First-principles data

HfSiO4 (I41/amd), (110) surface, 9.4 Å film
functional: GGA-PBE
computed lowest direct band-gap energy E_dir: 4.422 eV

ordered In0.5Ga0.5N (R3m), neutral V_Ga center, 28-atom cell, from the pure elements
functional: revPBE
remark: doubtful: it includes the strain energy of another functional's geometry
energy of formation: 6.8 eV

Hf2ZrW2N5 (Imm2)
functional: r²SCAN+rVV10
remark: doubtful: it includes the strain energy of another functional's geometry
E_f: -1.3 eV atom⁻¹

CoNiSi2(001) (P21), 13.3 Å film
functional: revPBE
remark: doubtful: it includes the strain energy of another functional's geometry
surface energy σ: 1.2 J/m²

TiCrC2(11-20) (R-3m), 5.9 Å film
functional: r²SCAN
average distance from each atom to its closest neighbor: 1.928 Å
z_max − z_min of the slab's atomic positions: 4.481 Å
closest atom–atom distance: 1.833 Å

SnSeS (P1), ultrathin sheet, 1 layer
functional: PBE+D3(BJ)
remark: doubtful
electron affinity χ: 5.2 eV

TiMoSi (Ima2), Ga substituting for Si, 1 in 8
functional: r²SCAN
substitutional energy: 1.0 eV

rhombohedral GeTe(11-20), 6.2 Å film
functional: GGA-PBE
computed band gap: 0.6 eV
measured: bulk GeTe (R3m): optical gap 0.8 eV (crystalline, approximate absorption edge, probably Burstein-shifted above the true gap)

Pb3C2Ge (P3m1), neutral Ge vacancy, 24-atom cell, from the pure elements
functional: rSCAN
remark: doubtful: it includes the strain energy of another functional's geometry
energy of formation: -1.3 eV

MnCoNi6 (P4/mmm), neutral V_Ni center (next to 4 Mn and 8 Ni), 32-atom cell
functional: GGA-PBE
density of states within about 0.4 eV of the Fermi energy: 1.171 states/eV per atom
spin polarization P close to the Fermi level: -51.01 %
total spin moment per cell: 36.24 μB
largest atomic spin magnetic moment: 3.388 μB

Au(110), 22.9 Å film
functional: r²SCAN
computed band gap: 0.0 eV
measured: bulk Au (Fm-3m): band gap 0 eV (a metal, no gap)

B2 ScRu (Pm-3m)
functional: optB86b-vdW
density of states within about 0.2 eV of the Fermi energy: 0.949 states/eV per atom
Fermi velocity averaged over the Fermi surface: 5.047 10⁵ m/s

ordered GaSe0.5S0.5 (P-3m1), ultrathin sheet, 3 layers
functional: HSE06@PBE
computed lowest direct band-gap energy E_dir: 2.387 eV

CdI2-type MgBr2, ultrathin sheet, 1 layer
functional: PBE+D3(BJ)
valence band maximum below the vacuum level: 7.3 eV

TiNb2Mo5 (Cm), Ta_Mo center (next to 8 Mo, 5 Nb and 1 Ti), under -2.4% of biaxial strain in the (001) plane (on the ordered crystal's own axes), 20% Ta
functional: r²SCAN
density of states within about 0.4 eV of the Fermi energy: 0.756 states/eV per atom

NaSi2N3 (Cm), neutral V_Na center, 36-atom cell
functional: GGA-PBEsol
remark: doubtful: it relaxed to a cell whose proportions differ from the given one's by over 8%
total spin moment per cell: 0.303 μB
largest atomic spin magnetic moment: 0.031 μB

Cs3BrI2 (Cmmm)
functional: MACE-MPA-0 (machine-learned potential)
average volume per atom: 48 Å³ per atom

CoCu (C2/m), (100) surface, 16.2 Å film
functional: GGA-PBEsol
average distance from each atom to its closest neighbor: 2.400 Å
z_max − z_min of the slab's atomic positions: 14.29 Å
closest atom–atom distance: 2.343 Å

ordered InAs0.4Sb0.6 (R3m)
functional: PET-OMat-S (machine-learned potential)
lowest ω_opt(Γ) (< 0 if imaginary): 21.51 cm^-1

Co2C(100) (Pnnm), 10.8 Å film
functional: r²SCAN
remark: doubtful: it includes the strain energy of another functional's geometry
surface energy σ: 2.2 J/m²

RuNiGe2(001) (P21), 9.5 Å film
functional: GGA-PBE
density of states within about 0.2 eV of the Fermi energy: 0.597 states/eV per atom

open-framework Si (Si24) (Cmcm), (001)-oriented surface, 19.1 Å film, hydrogen-capped
functional: GGA-PBE
computed band gap: 0.5 eV
measured: bulk Si (Si24, orthorhombic, Cmcm): band gap 1.3 eV (direct, approximate value)

HfSi2(100) (Fddd), 3.8 Å film
functional: GGA-PBE
average distance from each atom to its closest neighbor: 2.534 Å
z_max − z_min of the slab's atomic positions: 2.352 Å
closest atom–atom distance: 2.481 Å

WMoSeTe3 (P3m1), Bi_Te center (site 1 of 3), 1 in 12
functional: LDA
remark: doubtful: it includes the strain energy of another functional's geometry
substitutional energy: 1.5 eV